DFT results

gamma-Si3N4, ε_biax = +0.75% in the (001) plane by r²SCAN+D3(BJ) -> mean atomic volume 8.3 Å³ per atom; vs observed: unstrained Si3N4 (P63/m): volume = 10.40 Å³/atom (295 K, diffraction)
YZnGaO4 [R3m], -0.8% biaxial strain in the (10-10) plane by DFT (PBE) -> mean atomic volume 12.7 Å³ per atom
Mo4SSe7 [P3m1] by PBE+D3(BJ) -> mean atomic volume 19.4 Å³ per atom
orthorhombic ZrHfSrBaO6 [Pmmm, orthorhombic], -0.5% uniaxial deformation along [001] by DFT (PBEsol) -> mean atomic volume 14.2 Å³ per atom
orthorhombic AuPSn2O6 [Pmm2, orthorhombic] by DFT (PBEsol) -> mean atomic volume 14.0 Å³ per atom
Ge2Si2C [R3m], -1% biaxial strain in the (0001) plane by MACE-MPA-0 (machine-learned potential) -> mean atomic volume 17.0 Å³ per atom
orthorhombic ordered Hf0.25Ti0.75Si [Pmc21, orthorhombic] by r2SCAN meta-GGA -> mean atomic volume 15.4 Å³ per atom
Hf2ZrSiO8 [Pmm2] by DFT-LDA -> mean atomic volume 10.2 Å³ per atom
tetragonal AlFeLa2O6 [I4/m, tetragonal], ε_biax = +1.5% in the (110) plane by DFT (PBE) (remark: doubtful: the cells may be in different spin or electronic states, so their differences needn't come from the stated change) -> mean atomic volume 11.8 Å³ per atom
tetragonal LaGe2 [I4/mmm, tetragonal] by PET-OMat-S (machine-learned potential) -> mean atomic volume 26.8 Å³ per atom
trigonal GeSi3C3Sn [P3m1, trigonal], under an applied pressure of 9 GPa by r2SCAN meta-GGA -> mean atomic volume 13.3 Å³ per atom
Zn2NiO3 [P-3m1], -2% biaxial strain in the (0001) plane by r²SCAN+rVV10 -> mean atomic volume 9.2 Å³ per atom